Simulation summary

a relaxation time of 10 fs in r2SCAN with spin-orbit coupling gives alpha-GaGeTe (temperature: 600, doping: 20) an n-type PF_max (600 K, τ = 10 fs) of 34.6 μW/(cm K²) and a p-type power factor maximised over carrier concentration at 600 K for a 10 fs scattering time of 8.5 μW/(cm K²). DFT (PBEsol) predicts that As1 Ba1 Pd1 [P63/mmc, No. 194] has an electrical resistivity due to phonon scattering at 300 K along the least resistive direction of 28.01 μΩ-cm, an electrical resistivity anisotropy ratio (max/min) of 14.37, a phonon-limited electrical resistivity at 77 K from the Ziman formula of 8.33 μΩ-cm, a temperature coefficient of resistivity (TCR) due to electron-phonon scattering at 300 K of 0.35 % per K, an electron mean free time in the Drude model at 300 K of 6.5 fs and a plasma frequency (PBEsol) of 4.32 eV. a learned potential, quasi-harmonic to first order, on a structure that the potential relaxed and DFT didn't predicts that P1 Pd2 Si1 Tb1 [I4mm, No. 107] has an orientationally averaged coefficient of linear thermal expansion α at 300 K from a machine-learned interatomic potential of 11.9 ppm/K, an average linear CTE (300–1000 K, MLIP) of 12.6 ppm/K, a Grüneisen parameter γ at 300 K (MLIP) of 2.24, a thermal pressure coefficient αK_T at 300 K (MLIP) of 5.19 MPa/K, an αa(300 K) from a machine-learned interatomic potential of 13.4 ppm/K and a linear thermal expansion coefficient along the b axis at 300 K from a machine-learned potential of 13.4 ppm/K. HSE06 hybrid DFT gives Cs6 O1 Te2 [Fm-3m, No. 225] a calculated minimum direct energy gap of 2.57 eV. r2SCAN, from the optical spectrum gives Ga5 Pt3 Si1 [P3m1, No. 156] a plasma frequency of the Drude term of 6.85 eV. r2SCAN meta-GGA predicts that Fe2 N1 [Pnnm, No. 58] has a net magnetic moment μ of 0.00 Bohr magnetons per atom. Experiment gives Fe2 N1 (ζ, Pbcn) a saturation moment per atom of 0.033 μB (0 K). HSE06 hybrid DFT predicts that Ca2 Nb2 O7 [Cc, No. 9] has an average volume per atom of 12.9 Å³ per atom. In the lab, Ca2 Nb2 O7 (Pna21) shows a volume of 12.73 Å³/atom (293 K, diffraction). r2SCAN with independent particles and r2SCAN's gap, where absorption reaches 1 per μm predicts that KSnGeH [P3m1] has a photon energy at which the absorption coefficient reaches 1 μm⁻¹ of 0.83 eV. r2SCAN meta-GGA predicts that Al1 Ba4 Si3 [Amm2, No. 38] has a spin polarization of the current (negative for minority spin) of 0.0 %, a minimum plasma energy ħω_p over all directions of 0.80 eV, a largest principal plasma frequency of 1.88 eV, a ρλ of 56.8 10⁻¹⁶ Ω m², a ρλ figure of merit along the optimum axis of 40.6 10⁻¹⁶ Ω m² and a ρ × λ (worst-case axis) of 164.2 10⁻¹⁶ Ω m². DFT (PBE) gives Hf1 I2 Se1 [C2/m, No. 12] an effective electron mass mn* in the direction of lowest mass of 0.28 m0, a conduction-band density of states effective mass of 2.48 m0, a CB to CB+1 separation ΔE at the CBM k-point of 0.41 eV, a smallest splitting between the lowest and next conduction bands near the conduction band minimum of 0.31 eV, a minimum eigenvalue of the hole effective-mass tensor of 0.36 m0 and a hole density-of-states effective mass of 3.71 m0. HSE06 hybrid DFT gives Ca1 Cl2 Cs1 H1 [P4/mmm, No. 123] a calculated minimum direct energy gap of 4.93 eV. r2SCAN+D4 with independent particles and r2SCAN+D4's gap gives alpha-ZrNI [Pmmn] an IPA optical dielectric constant of 6.27 and a spread in the absorption edge across light polarizations of 1.47 eV. r2SCAN meta-GGA predicts that Ag2 Ba1 [P6/mmm, No. 191] has an integrated solar absorptance A_sol of an optically flat surface of 43 %, a −Re(ε)/Im(ε) at a wavelength of 633 nm of 0.62, an optical reflectivity at a wavelength of 633 nm of 59 % and a light transmittance τv for a 10-nm-thick layer of 41 %. a learned potential, quasi-harmonic to first order, on a structure that the potential relaxed and DFT didn't gives H1 Ir3 Zr5 [P63/mcm, No. 193] an axial thermal expansivity (1/c)(dc/dT) at 300 K from an ML potential of 13.1 ppm/K. DFT (PBE) gives Mg2 S5 Zr2 [P-3m1, No. 164] a formation energy per atom of -1.44 eV per atom. r2SCAN meta-GGA gives andalusite (Al2SiO5) an average volume per atom of 10.7 Å³ per atom. Experimentally, it has a volume of 10.70 Å³/atom (298 K, diffraction). r2SCAN meta-GGA predicts that brannerite-type ZnV2O6 [C2/m] (remark: with a line 98% as strong at 304 cm⁻¹) has a position of the strongest Raman peak between 120 and 400 cm⁻¹ of 173 cm^-1. DFT (PBEsol) predicts that SbTe2 [P-3m1] (wavelength: 250, thickness: 10) has a minimum ħω_p over polarizations of 7.31 eV, a principal plasma energy ratio ħω_p,mid/ħω_p,max of 0.85, an optical reflectivity at a wavelength of 250 nm of 44 %, a −Re(ε)/Im(ε) at a wavelength of 250 nm of 0.91, a lightness index L* of 94 and an a* (redness/greenness) of 0.00. HSE06+D3 predicts that Mn3 S2 Se1 [I4/mmm, No. 139] has a maximum local magnetic moment of 4.37 μB, a magnetization of 0.00 T and an energy advantage of parallel spin alignment over the best alternative arrangement of -91 meV per magnetic atom. isotropic Eliashberg theory in r2SCAN predicts that ZnInGa3 [I4mm] has a Tc obtained from the isotropic Eliashberg equations with the r²SCAN functional of 4.1 K. DFT (PBEsol) predicts that Bi1 Ca1 [P63/mmc, No. 194] has a calculated band gap of 0.00 eV. r2SCAN meta-GGA gives Au4 Pb1 [I4/m, No. 87] a mass density of 16.63 g/cm^3, an energy above the lowest-energy combination of other phases of 85 meV atom⁻¹ and an electronic density of states at the Fermi level N(EF) of 0.36 per eV per atom. r2SCAN meta-GGA predicts that alpha-B2O3 [P3121] has an incompressibility of 52 GPa. Experimentally, B2O3 (amorphous) has a bulk modulus of 12.83 GPa (adiabatic, from measured elastic constants, Brillouin scattering). r2SCAN meta-GGA predicts that ThRh2Si2 [I4/mmm] has a lowest principal value of ρe-ph at 300 K from the r2SCAN functional of 14.20 μΩ-cm, a resistivity ratio of the least conductive to the most conductive direction at the r2SCAN level of 2.04, a r2SCAN electron-phonon resistivity at 77 K in the Ziman approximation of 2.85 μΩ-cm, a r2SCAN relative temperature coefficient of the electron-phonon resistivity, d(ln ρ)/dT, at 300 K of 0.385 % per K, a τ_Drude (300 K, r2SCAN) of 13.2 fs and an intraband plasma energy at the r2SCAN level of 4.15 eV.